crystal; space group; system; expt.; functional; remark; average volume per atom [Å³/atom]
Ru2PtPdNi4; Pmm2, no. 25; +2% biaxial strain in the (010) plane; -; r²SCAN; -; 12.7
C18H10S4; P-1; -; -; rVV10; -; 11.9
cubic Cs2AgBiBr6; -; -; -; PBEsol; -; 35.0
In8Pb3; C2/m, no. 12; -; -; r²SCAN; -; 27.8
HfZrTi2S4Se4; C2/m, no. 12; at 3 GPa; -; rVV10; -; 21.2
Be2Zn3S3Te2; R3m; -; -; r²SCAN; -; 21.0
TaPd; Pm-3m; -; -; SCAN; -; 16.3
R-Nb2O5; C2/m, no. 12; -2% biaxial strain in the (010) plane; unstrained Nb2O5 (C2/m): volume = 14.64 Å³/atom (diffraction); HSE06; -; 13.5
fluorite-type PtAl2; -; +1% uniaxial strain along [111]; unstrained PtAl2 (Fm-3m): volume = 17.20 Å³/atom (diffraction); BEEF-vdW; -; 17.7
Ca2Pd2Sn3Ge; Cm, no. 8; -; -; r²SCAN; -; 22.3
Hf2InN; R-3m, no. 166; -1% uniaxial strain along [11-20]; -; r²SCAN; -; 16.6
La2ScTe; R-3m, no. 166; -; -; SevenNet-l3i5 (machine-learned potential); -; 35.1
Hf3RuRh2; P4/mmm; -; -; MACE-MPA-0 (machine-learned potential); -; 17.4
Nb3WSi2C6; P3m1, no. 156; -; -; r²SCAN; -; 12.7
MgPbMn2Te4; R3m, no. 160; -; -; PBEsol; not the ground state; 34.4
Sn3Si6C; Imm2, no. 44; +1% biaxial strain in the (001) plane; -; PBEsol; -; 21.8